{"formula": "spinel In₂CdO₄", "sg": "Fd3̄m", "xc": "DFT-HSE06", "volume [Å³ per atom]": 14.0, "lab value": "volume 13.75 Å³/atom (diffraction)"}
{"formula": "AgAlTiS4", "sg": "C2", "xc": "PET-OMAD-S (machine-learned potential)", "formation energy [eV per atom]": -0.87}
{"formula": "Ru₆FeW", "sg": "P4/mmm", "case": "+2.25% shear strain between [001] and [110]", "xc": "DFT-PBEsol", "remark": "not the ground state", "density of states within about 0.4 eV of the Fermi level [states/eV per atom]": 1.124, "largest spin moment on one atom [μB]": 1.768, "energy relative to the unstrained cell [meV/atom]": 4.550, "shear stress [GPa]": 4.849}
{"formula": "CaRu2BSi2", "sg": "P4/mmm", "xc": "DFT-r2SCAN", "formation energy [eV per atom]": -0.59}
{"formula": "Ta₂Zr₃Hf₃N₂", "sg": "Fmmm", "xc": "DFT-HSE06", "volume [Å³ per atom]": 17.8}
{"formula": "Pd₂BaSb₂", "sg": "I4/mmm", "case": "+3.6% uniaxial strain along [100], other dimensions held", "xc": "DFT-PBEsol", "density of states within about 0.2 eV of the Fermi level [states/eV per atom]": 0.424, "energy relative to the unstrained cell [meV/atom]": 12.04, "uniaxial stress, positive in tension [GPa]": 4.306}
{"formula": "NbS", "sg": "P6̄m2", "case": "+1.5% uniaxial strain along [1-100], other dimensions held", "xc": "HISS", "density of states within about 0.2 eV of the Fermi level [states/eV per atom]": 0.513, "mean Fermi velocity [10⁵ m/s]": 7.083, "energy relative to the unstrained cell [meV/atom]": 3.413, "uniaxial stress, positive in tension [GPa]": 4.758}
{"formula": "Ga₂In₂PSb₃", "sg": "P3m1", "case": "-2.4% biaxial strain in the (0001) plane", "xc": "DFT-HSE06", "theoretical band gap [eV]": 0.00}
{"formula": "C₁₄H₈Hg₂I₄S₆", "sg": "P1̄", "case": "+1.5% biaxial strain in the (001) plane", "xc": "r²SCAN+D3(BJ)", "remark": "doubtful", "mean electron effective mass [electron masses]": 2.32}
{"formula": "Ru2Cu7", "sg": "Immm", "xc": "optPBE-vdW", "remark": "doubtful: it includes the strain energy of another functional's geometry", "formation energy [eV per atom]": 0.10}
{"formula": "PbGeAs₂O₈", "sg": "C2/m", "xc": "SevenNet-l3i5 (machine-learned potential)", "remark": "without LO-TO splitting", "highest zone-center phonon frequency [cm⁻¹]": 872}
{"formula": "Te3As4", "sg": "R-3m", "case": "-3% uniaxial strain along [0001]", "xc": "r²SCAN+D3(BJ)", "volume [Å³ per atom]": 25.3}
{"formula": "RbBaCl3", "sg": "P4/mbm", "xc": "PBE0", "theoretical smallest direct gap [eV]": 6.574}
{"formula": "YAgCuSn", "sg": "F-43m", "xc": "MACE-MPA-0 (machine-learned potential)", "lowest optical phonon at the zone centre (negative if imaginary) [cm⁻¹]": 79.95}
{"formula": "UNCl", "sg": "P4/nmm", "case": "+2% uniaxial strain along [001]", "xc": "DFT-r2SCAN", "largest spin moment on one atom [μB]": 1.979}
{"formula": "Al₂TeO₆", "sg": "P3̄1m", "case": "-1.5% biaxial strain in the (11-20) plane", "xc": "HSE03", "theoretical band gap [eV]": 3.71}